rigid-ion Morse (force field) predicts that ordered Ge₀.₂₅Si₀.₇₅O₂ (Cmmm, No. 65) (-0.5% biaxial strain in the (001) plane) has a V/N of 9 A^3/atom.
PET-OMat-S (machine-learned potential) gives TaNbCN (R3m, No. 160) (-1% biaxial strain in the (10-10) plane) an E_strain of 3.631 meV/atom and a mean in-plane stress (negative in compression) of -5.263 GPa.
DFT-PBE gives Au (Fm-3m) a C44 of 26.23 GPa. Experimentally, it has a C44 of 42 GPa (fcc).
DFT-PBEsol predicts that CsNa2CuS2 (P4mm) has a minimum optical phonon frequency ω_min at the Γ point (imaginary modes negative) of -65.02 1/cm.
DFT-PBEsol predicts that Hg₆SSe₅ (P3m1, No. 156) has a V/N of 28 A^3/atom.
DFT (LDA) gives BaRu2P2 (I4/mmm) (on the lattice of BaRu2As2) a N(E) within ~0.2 eV of EF of 0.337 states/eV per atom.
PBE+D3(BJ) predicts that diamond-cubic germanium (Fd3̄m, No. 227) has an estimated Vickers hardness (empirical correlation) of 6.869 GPa, a longitudinal sound speed in the polycrystalline material of 4.900 km/s, a vt (polycrystal) of 2.972 km/s and a Debye temperature from elastic wave velocities of 341.8 K. As measured, it has a Knoop hardness of 780 kgf/mm² (diamond, 300 K), a longitudinal speed of sound of 5400 m/s (low frequency), a transverse speed of sound of 3.18 km/s (298 K, quasi-isotropic) and a Debye temperature of 366 K (cubic, 300 K).
rSCAN gives MoPAs (Cm, No. 8) (+2.4% uniaxial strain along [100], other dimensions held) a N(E) within ~0.2 eV of EF of 0.285 states/eV per atom.
HSEsol predicts that cubic perovskite cesium lead tribromide (+1.5% shear strain between [001] and [110]) has a calculated electronic band gap of 2.4 eV.
SevenNet-0+D3(BJ) (machine-learned potential) predicts that ScYAl₂N₄ (P2/m, No. 10) has a V/N of 11 A^3/atom.
PET-OMAD-S+D3(BJ) (machine-learned potential) predicts that MgCdPI (P3m1, No. 156) (-0.5% biaxial strain in the (0001) plane) has a V/N of 29 A^3/atom.
MACE-MPA-0+D3(BJ) (machine-learned potential) predicts that SiCl₃ (C2/m, No. 12) (+6.75% shear strain between [010] and [100]) has a minimum optical phonon frequency ω_min at the Γ point (imaginary modes negative) of 27.31 1/cm.
DFT-PBEsol gives MoVSi₂ (Cmmm, No. 65) an electronic density of states at the Fermi level N(EF) of 0.759 states/eV per atom and a mean Fermi speed of 4.740 10⁵ m/s.
Stillinger-Weber (force field) gives Cd₂Hg₂S₃Se (P3m1, No. 156) a V/N of 26 A^3/atom.
EAM (force field) predicts that sigma-Ta₂Al (P4₂/mnm, No. 136) has a V/N of 18 A^3/atom.
PBE+SOC gives TaMo₂C₃ (P6̄m2, No. 187) (+1.6% uniaxial strain along [0001]) a calculated electronic band gap of 0.0 eV.
DFT-PBE gives Y₂CoAl₈ (P4/mmm, No. 123) (on the lattice of Y2CoGa8) a calculated electronic band gap of 0.0 eV.
SevenNet-0 (machine-learned potential) predicts that Al6P5As (R3) (remark: without LO-TO splitting) has a highest Γ-point phonon frequency of 393 1/cm.
DFT-PBEsol predicts that FeCo₂Ni (P4/mmm, No. 123) (+1% biaxial strain in the (100) plane, other dimensions held) has a N(E) within ~0.2 eV of EF of 0.911 states/eV per atom, a mean Fermi speed of 3.069 10⁵ m/s, a spin polarisation near the Fermi level of -62.53 %, a highest spin magnetic moment among all atomic sites of 2.620 μB, an E_strain of 2.662 meV/atom and a mean in-plane stress (negative in compression) of 4.468 GPa.
CHGNet 0.3.0 (machine-learned potential) gives In₂AlAs₂Sb (Imm2, No. 44) (-2% uniaxial strain along [001]) a V/N of 30 A^3/atom.
PET-OMat-S (machine-learned potential) gives LaZn₂ (Imma, No. 74) a formation energy of -0.4 eV atom⁻¹. In experiments on LaZn2 (Imma), the formation enthalpy is -101.1 kJ/mol (powder, 298 K, solution calorimetry in liquid tin).
DFT-r2SCAN predicts that ordered Sc₀.₆₂₅Al₀.₃₇₅N (P3m1, No. 156) has a V/N of 12 A^3/atom.
DFT-PBEsol gives 4H-silicon carbide (-2% uniaxial strain along [0001]) a minimum optical phonon frequency ω_min at the Γ point (imaginary modes negative) of 188.6 1/cm and an average high-frequency dielectric constant of 7.114. As measured, unstrained SiC (4H, P63mc) has an electronic permittivity of 6.56 (in the basal plane).
DFT-PBE gives PdNiGe₂ (Pmn2₁, No. 31) (+0.5% uniaxial strain along [001]) a distance from nickel to the furthest atom in its first coordination sphere of 2.944 Å and a ⟨ε⊥⟩ of -0.174 %.
MACE-MPA-0+D3(BJ) (machine-learned potential) predicts that Ba₃Ti₂SnO₉ (Pmm2, No. 25) has a formation energy of -3.0 eV atom⁻¹.
DFT-PBEsol gives Ga₂Al₂GeO₈ (C2/m, No. 12) a calculated electronic band gap of 3.0 eV.
DFT-r2SCAN predicts that L12 Cu₃Ag has a minimum optical phonon frequency ω_min at the Γ point (imaginary modes negative) of 134.4 1/cm.
DFT-PBEsol predicts that In₄AlN₃Sb₂ (Cm, No. 8) has a formation energy of -0.1 eV atom⁻¹.
MACE-MPA-0 (machine-learned potential) gives ordered Sn₀.₂₅Si₀.₂₅Ge₀.₅ (R3m, No. 160) a V/N of 25 A^3/atom.
HSE06@PBE gives Na₄H₃F (Pm3̄m, No. 221) (+0.5% uniaxial strain along [110]) a calculated minimum direct band gap of 5.888 eV.
DFT-r2SCAN gives Pd₃Ni₄Ge₄Si (I4mm, No. 107) (+2% biaxial strain in the (001) plane, other dimensions held) a N(E) within ~0.4 eV of EF of 0.412 states/eV per atom, an E_strain of 10.09 meV/atom and a mean in-plane stress (negative in compression) of 5.799 GPa.
DFT-PBEsol predicts that TaW₆Mo (P2/m, No. 10) (+2% biaxial strain in the (001) plane, other dimensions held) has a N(E) within ~0.2 eV of EF of 0.425 states/eV per atom, an E_strain of 25.51 meV/atom and a mean in-plane stress (negative in compression) of 12.58 GPa.